Calculated properties

Q: What does r2SCAN meta-GGA give for AlRhO3 [C2/m]?
A: The static permittivity is 8.5.

Experiment gives MoP (P-6m2) a bulk modulus of 213 GPa (WC-type hexagonal, powder, 300 K, high-pressure synchrotron XRD).
Task: estimate the PBEsol, Reuss's bound at 300 K result for MoP [P-6m2].
Answer: Reuss bulk modulus at 300 K by PBEsol 227 GPa

Task: estimate the r2SCANh result for Li2NiCoO4 [P2/m].
Answer: largest atomic moment 0.91 μB, magnetisation 0.18 T and lead of parallel spins over the best other order 2 meV per magnetic atom

Q: What does r2SCAN meta-GGA give for KCu4S3 [P4/mmm] (wavelength: 2480, thickness: 10)?
A: The least plasma energy over polarisations is 1.23 eV, the ratio of the second-greatest to the greatest of the three principal plasma energies is 1, the width of the clear window above the lowest plasmon is 0.24 eV, the reflectance at 2480 nm is 84 %, the plasmonic quality −ε1/ε2 at 2480 nm is 1.98 and the lightness L* is 51.

Q: What does r2SCAN+D4 give for HfSeS [P-3m1]?
A: The volume is 24.2 Å³ per atom.

Q: What does r2SCAN meta-GGA give for CsCl-type ScZn?
A: The density is 4.96 g/cm³, the cohesive energy is 3.16 eV/atom and the states at Fermi level is 0.75 per eV per atom.

Task: estimate the DFT (PBE) result for SrSn3Sb4 [Pm-3m] (wavelength: 633, thickness: 10).
Answer: least plasma energy over polarisations 4.84 eV, reflectance at 633 nm 83 %, plasmonic quality −ε1/ε2 at 633 nm 1.78, lightness L* 93, redness a* -1 and yellowness b* 5

Task: estimate the DFT (PBEsol) result for BaPdH3 [P4/mbm].
Answer: energy of formation -0.56 eV per atom